DFT results

## CuTiF6 (space group Fm-3m)
DFT (LDA) results
net spin moment: 0.12 μ_B/atom

## BaCuSn (space group P-6m2)
hybrid DFT (HSE06) results
DOS near E_F (about ±0.2 eV): 0.517 states/eV per atom
mean Fermi velocity ⟨v_F⟩: 5.589 10⁵ m/s

## CdZn7Te8 (space group P3m1)
DFT-PBEsol results
Θ_D (elastic): 211.6 K

## NbMo2Rh (space group Ama2)
PET-OMAD-S (machine-learned potential) results
formation energy per atom: -0.10 eV atom⁻¹

## Al2SiO5 (space group Cmcm)
DFT (r2SCAN) results
formation energy per atom: -3.10 eV atom⁻¹
experiment: Al2SiO5 (sillimanite, Pnma): formation enthalpy -2587.8 kJ/mol (298 K)

## D022 VAl3
optB88-vdW results
remark: without LO-TO splitting
maximum zone-center phonon frequency (no LO-TO splitting): 368 cm^-1

## TiTa2Mo5 (space group I4/mmm)
mBEEF results
formation energy per atom: -0.15 eV atom⁻¹

## Li3N (space group Pm-3m)
DFT-PBEsol results
calculated VBM–CBM gap: 0.81 eV
experiment: Li3N (hexagonal alpha-Li3N, P6/mmm): band gap 2.18 eV (single crystal, optical measurement)

## CaLa2Ga3 (space group P4/mmm)
DFT (r2SCAN) results
remark: without LO-TO splitting
maximum zone-center phonon frequency (no LO-TO splitting): 180 cm^-1

## InGa2AlAs4 (space group P-42m)
DFT (r2SCAN) results
max. Γ phonon freq. (computed cell): 351.2 cm^-1

## Mg2La2Ag3AuGa2 (space group C2)
DFT (r2SCAN) results
atomic volume: 22.3 Å³/atom

## wurtzite SiC, ε_biax = +1.5% in the (11-20) plane
GFN1-xTB (tight binding) results
atomic volume: 11.6 Å³/atom
experiment: unstrained SiC (P63mc): volume 10.34 Å³/atom (diffraction)